## As₂F₂SbTa (P6̄m2, #187)
r2SCAN+rVV10 results
near-Fermi-level density of states (DOS, window half-width ≈ 0.2 eV): 0.251 states/eV per atom

## LaFeO3 (Pm-3m)
PBEsol results
volume per atom: 11.0 Å³/atom
experiment: LaFeO3 (Pnma): volume 12.10 Å³/atom (50 K, diffraction)